Ba2TiPbO6 in #123, at 5 GPa by PW91 (remark: doubtful: the gap is so narrow that the bands may be crossed or inverted) → computed electronic band gap 0.06 eV
ordered CdS0.5Se0.5 in #156, +1.5% uniaxial strain along [0001], other dimensions held by HSE06@PBE → computed electronic band gap 1.40 eV
ordered W0.75Mo0.25O3 in #75, +0.75% biaxial strain in the (001) plane by HSE06@PBE → computed electronic band gap 1.82 eV
rock-salt calcium monotelluride in #225 by GW (G₀W₀@PBE) → computed electronic band gap 2.65 eV; vs measured: optical gap 4.1 eV